First-principles data

Calculations on a freestanding sheet of TiMnS$_{2}$Br$_{2}$ in Pmm2 (layer count 1) with rev-vdW-DF2 (remark: doubtful) yield an electron work function of 5.82 eV. Calculations on the (110) surface plane of ordered Ta$_{0.5}$Nb$_{0.5}$Ru in P4/mmm (8.6-Å-thick slab) with DFT-r2SCAN yield a surface formation energy of 2.56 J/m². With DFT-PBE, we obtain for the (11-20) surface plane of Sn$_{2}$CGe in R3m (7.8-Å-thick slab) a CBM depth below vacuum of 3.95 eV. Calculations on Al$_{2}$CuTi in Imm2 with PET-OMat-S (machine-learned potential) yield a ΔH$_{f}$ of -0.20 eV/atom. Calculations on v$_{Zn}^{×}$ (site 2 of 2) in 4H-ZnS (biaxially strained by +1.6% in the (0001) plane, cell of 32 atoms) with DFT-PBEsol yield an average outward displacement of the defect's nearest neighbors of -0.032 Å and a largest atomic shift in the host crystal of 0.096 Å. Calculations on a freestanding sheet of 1T-TaSe$_{2}$ in P-3m1 (3 ML) with DFT-r2SCAN yield a calculated energy gap of 0.00 eV. When bulk TaSe2 (phase not stated) is measured, the band gap is 0 eV (a metal, no gap). With DFT-PBE, we obtain for Na2MnTa3O8 in R3m (remark: doubtful: it includes the strain energy of another functional's geometry) a ΔH$_{f}$ of -2.28 eV/atom. Calculations on H$_{i}^{×}$ in Si$_{7}$Ge$_{6}$Sn in Cm (42-atom supercell) with DFT-PBEsol yield a calculated highest occupied to lowest unoccupied eigenvalue gap of 0.000 eV. Calculations on O$_{i}^{×}$ in ScBa$_{2}$SbO$_{6}$ in P4/mmm (40-atom supercell) with DFT-PBE yield a largest atomic shift in the host crystal of 0.581 Å. With DFT-PBE, we obtain for ordered Mg$_{0.5}$Zn$_{0.25}$Hg$_{0.25}$Se$_{0.25}$Te$_{0.75}$ in Aem2 an electron effective mass m* of 0.10 m0. With DFT-r2SCAN, we obtain for O substituting for N (site 5 of 6) in Sc3InGa2N6 in P3m1 (1 in 24) an a-axis length of 3.149 Å, a c of 15.26 Å, an average distance from the impurity site to the 6 nearest atoms of 2.263 Å and a relative variation of the volume per atom of 0.055 %. With DFT-PBE, we obtain for the (100) surface of GaAl2N3 in Cmc21 (14.1 Å film) a calculated energy gap of 2.84 eV. Experiment gives GaAl2N3 (alloy, P63mc) a band gap of 4.87 eV (film, optical transmittance and reflectance).